DFT results

According to HSE06 hybrid DFT, orthorhombic Ga₄AlAs₃Sb₂ in Imm2 (biaxial ε∥ = -0.75%, (100) plane) has a lattice constant a of 4.169 Å, a lattice constant b of 4.121 Å, a lattice constant c of 29.00 Å, a density of 5.161 g/cm³, a mean distance to the nearest neighbour of 2.515 Å and a shortest distance from Sb to its first shell of neighbours of 2.599 Å.

According to MACE-MPA-0 (machine-learned potential), hexagonal Zr₃PtNiAgAl₃ in P-6 has an energy of formation of -0.66 eV per atom.

According to B3LYP, Zn2GeO4 in R-3 (-3% uniaxial strain along [0001]) has a volume of 13.6 Å³ per atom. Experimentally, unstrained Zn2GeO4 (R-3) has a volume of 13.41 Å³/atom (diffraction).

According to PET-OMat-S (machine-learned potential), tetragonal HfMnRhNi in P-42m has a lowest optical phonon at the zone centre (negative if imaginary) of -43.80 cm⁻¹.

According to vdW-DF-C09, Ti₅Al₂C₃ MAX phase has an energy of formation of -0.87 eV per atom.

According to DFT-LDA, Ta4RhNi in I422 has a computed band gap of 0.00 eV.

According to optB88-vdW, tetragonal Hf₂VIn in P4/mmm has a density of states within about 0.2 eV of the Fermi level of 1.073 states/eV per atom and a mean Fermi velocity of 2.838 10⁵ m/s.

At the r2SCAN meta-GGA level, tetragonal Ca₃HfGeO₇ in I4mm shows a computed band gap of 3.59 eV.